DFT results

When NbW4Mo5 (P4/mmm, No. 123) is calculated with PBEsol, the compression modulus is 288 GPa. We ran PET-OMAD-S (machine-learned potential) on Hg(Si)^{×} in Hg2SiTe4 (I-42m, No. 121) (relative to the pure elements, supercell of 35 atoms) and found that its formation energy E_f is 0.7 eV. When a sheet of VSCl (C2/m) (1 layer) is calculated with HSE12s (remark: doubtful: the cells may be in different spin or electronic states, so their differences needn't come from the stated change), the theoretical band-gap energy is 2.7 eV. When F(i)^{×} in Cd4SSe3 (Pmm2, No. 25) (relative to the pure elements, supercell of 32 atoms) is calculated with PET-MAD-S 1.6 (machine-learned potential), the formation energy E_f is -2.4 eV. When As(O) (site 1 of 6) in Bi2S3O12 (C2/c, No. 15) (substituted fraction x = 1/24) is calculated with r2SCAN, the total spin moment ms of the cell is 1 Bohr magnetons and the largest single-site spin moment (m_max) is 0.415 Bohr magnetons. When CaSnGeP2 (R3m, No. 160) is calculated with LDA (remark: doubtful: it includes the strain energy of another functional's geometry), the alloy formation enthalpy from the R-3m parent compounds CaGe2P2 and CaSn2P2 is 4.209 meV atom⁻¹. When Ru(Al) in β1-Cu3Al (Fm-3m, No. 225) (substituted fraction x = 1/8) is calculated with PBEsol, the substitutional energy is 2.0 eV. We ran r2SCAN on P(i)^{×} in CaMgCu2P2 (P-3m1, No. 164) (relative to the pure elements, supercell of 24 atoms) and found that its formation energy E_f is 2.1 eV. When a (110)-oriented TaRu5Si4 surface (P4/mmm, No. 123) (4.1 Å thick film) is calculated with r2SCAN, the specific surface energy is 2.1 J/m². We ran r2SCAN on a (110)-oriented CsBeCl3 surface (C2/m, No. 12) (14.0 Å thick film) and found that its electron affinity is 0.6 eV. We ran PBEsol on LaScNi4 (P6/mmm) and found that its formation energy is -0.3 eV per atom. When a (11-20)-oriented BaRhTeO6 surface (P312, No. 149) (10.5 Å thick film) is calculated with r2SCAN, the net magnetization is 0.0 μB/atom. We ran HISS+SOC on Bi2OS2 (C2/m, No. 12) and found that its theoretical minimum vertical band gap is 1.844 eV. Measurements on Bi2OS2 (tetragonal layered, CeOBiS2 type, P4/nmm) find a band gap of 0.99 eV (powder, diffuse reflectance). When a (110)-oriented Y5Ag surface (P4/mmm, No. 123) (10.0 Å thick film) is calculated with PBEsol, the vacuum work function is 2.9 eV. We ran PET-OMAD-S (machine-learned potential) on V(Sb)^{×} in TaPd9Sb2 (P4/mmm, No. 123) (relative to the pure elements, supercell of 24 atoms) and found that its formation energy E_f is 1.6 eV. When Mo substituting for Cr in TiCr2 (Fd-3m) (1 in 16) is calculated with TM, the substitutional energy is 0.3 eV.